Crystal; Symmetry; Functional; Result; experimental value
tetragonal V2O5; I4/mmm, No. 139; MACE-MPA-0 (machine-learned potential); cell volume per atom 16 Å3/atom; V2O5 (Pmmn): volume 12.91 Å³/atom (diffraction)
tetragonal Ba2NbSnO6; P4/mmm, No. 123; PBE; "density 6.457 g/cm³; mean nearest-neighbour (NN) spacing 2.235 angstrom; a 4.202 angstrom; unit-cell edge length c 8.481 angstrom; mean bond length between the Ba site and its 12 nearest neighbours 2.982 angstrom"; -